Calculated properties

MACE-MPA-0 (machine-learned potential) predicts that Mo7Ti6 (R-3m) has a formation enthalpy of 0.04 eV/atom.
DFT (PBEsol) predicts that Ru3Ir (P3m1) (-3.6% biaxial strain in the (0001) plane, other dimensions held) has a theoretical energy gap of 0.00 eV.
rVV10 predicts that CBrN (I4mm) (remark: doubtful) has a direction-averaged hole mass mh (harmonic mean) of 1.490 m_e.
SCAN gives InFeMn2N (P4/mmm) (remark: doubtful: it relaxed to a cell whose proportions differ from the given one's by over 8%) a volume per atom of 12.8 Å³ per atom.
hybrid DFT (HSE06) gives Nb5Ba2O9 (P4/mmm) (+0.75% biaxial strain parallel to (100)) a theoretical energy gap of 0.00 eV.
DFT (PBEsol) predicts that Fe5CoZn2 (Pbam) has a D(E) averaged from about 0.4 eV below to about 0.4 eV above EF of 0.811 states/eV per atom and a maximum atom-resolved spin moment of 2.452 Bohr magnetons.
DFT (r2SCAN) gives ScAg5As (P4/mmm) (+1% biaxial strain in the (001) plane) a length of lattice vector a of 4.321 Å, a lattice constant c of 7.267 Å, a volumetric mass density of 8.068 g cm⁻³, an avg. NN distance rNN of 2.779 Å, a shortest center-to-vertex distance in the Sc coordination polyhedron of 2.935 Å and a longest center-to-vertex distance in the Sc coordination polyhedron of 3.055 Å.
DFT (r2SCAN) predicts that Na2CaSe2 (P-3m1) (constrained to the CaAg2Se2 lattice) has an avg. NN distance rNN of 2.775 Å and an average distance from the Na site to its 7 nearest neighbors of 2.898 Å.
DFT (r2SCAN) predicts that Sc8AsP3Sb4 (I4/mmm) has a D(E) averaged from about 0.4 eV below to about 0.4 eV above EF of 0.133 states/eV per atom.
DFT (r2SCAN) predicts that Tl2LaNaI6 (R3) has a bulk elastic modulus of 14 GPa.
DFT (PBEsol) predicts that Ga2CuNiPd4 (P4/mmm) has a formation enthalpy of -0.46 eV/atom.
WC gives CoIrNi6 (P4/mmm) a D(E) averaged from about 0.2 eV below to about 0.2 eV above EF of 1.588 states/eV per atom, a spin polarisation of the electronic states near the Fermi level of -57.77 % and a maximum atom-resolved spin moment of 1.842 Bohr magnetons.
GLLB-SC gives a sheet of ordered GeSe0.5Te0.5 (uniaxial ε = +3% along the shortest lattice translation) a CBM effective mass of 0.11 m_e.
DFT (PBEsol) gives ZnPd3Mg4 (R-3m) a volume per atom of 15.9 Å³ per atom.
hybrid DFT (HSE06) gives Sr2MnN2O8 (C2/m) a formation enthalpy of -1.35 eV/atom.
DFT (r2SCAN) gives Hf2Ir2CoNiAl2 (P-4m2) a net magnetic moment μ of 0.15 μB/atom.
PBE0 gives PuNa3O4 (Fmmm) (+2.4% biaxial strain parallel to (001)) a volume per atom of 13.6 Å³ per atom. Measurements on unstrained PuNa3O4 (Fmmm) find a volume of 13.32 Å³/atom (298 K, diffraction).
SCAN gives MoTa2O8 (Cmm2) a theoretical minimum direct band gap of 1.908 eV.
DFT (r2SCAN) predicts that Cd2CaK2Te4 (C2/m) has a formation enthalpy of -1.13 eV/atom.
DFT (PBEsol) gives Cr10W (C2/m) a D(E) averaged from about 0.4 eV below to about 0.4 eV above EF of 0.764 states/eV per atom.
PET-OMat-S (machine-learned potential) predicts that MnFeGe2 (P4/mmm) (P4/mmm order with 33% unlike pairs) has a volume per atom of 12.3 Å³ per atom.
r2SCAN+D3(BJ) predicts that C4H6N4O3Se2 (P-1) has a volumetric mass density of 2.492 g cm⁻³, an avg. NN distance rNN of 1.259 Å, a length of lattice vector a of 5.406 Å, a lattice parameter b of 8.860 Å, a lattice constant c of 9.449 Å and an average Se-site bond length (first coordination sphere) of 1.781 Å.
DFT (PBEsol) predicts that Ti3YN4 (P63/mmc) (constrained to the YHf3N4 lattice) has a c33 of 303.6 GPa, a c44 of 95.16 GPa, a polycrystalline Poisson's ratio ν (Hill average) of 0.172, a speed of sound (longitudinal, polycrystalline) of 7.269 km s⁻¹, a speed of sound (shear waves, polycrystal) of 4.573 km s⁻¹ and a Debye temperature (elastic) of 654.7 K.
HSEsol gives Rb2SeBr6 (Fm-3m) (constrained to the Rb2SeCl6 lattice) a theoretical minimum direct band gap of 2.552 eV and a direction-averaged hole mass mh (harmonic mean) of 1.066 m_e.